Calculated properties

Formula & Space group & System & Theory & Volume [Å^3/atom] & measured \\
\hline
AlGaN2 & R-3m & external pressure of 16 GPa & LDA & 8.2 & - \\
TlBaSe6I & P-6m2 & - & OFR2 & 34.3 & - \\
Ba8Sb3P & Amm2 & - & HSE06 & 41.6 & - \\
rock-salt barium oxide & - & uniaxial strain ε = +2.4% along [001] & r2SCAN & 21.6 & - \\
TaMgN2 & R-3m & - & BEEF-vdW & 10.6 & - \\
CaPdAuZn & R3m & - & r2SCAN & 20.5 & - \\
zirconium(IV) nitride (Zr3N4) & R-3m & - & PBEsol & 12.0 & Zr3N4 (I-43d): volume 10.94 Å³/atom (diffraction) \\
La3Ni2O6 & I4/mmm & - & PBEsol & 13.4 & volume 13.83 Å³/atom (298 K, diffraction) \\
CrBiScCuO6 & Cm & - & r2SCAN+rVV10 & 11.3 & - \\
GaCuLaMg & F-43m & - & MS2 & 20.8 & - \\
HfTe & P-6m2 & - & r2SCAN & 23.4 & - \\
Al2In6O & Fm-3m & - & TM & 21.6 & - \\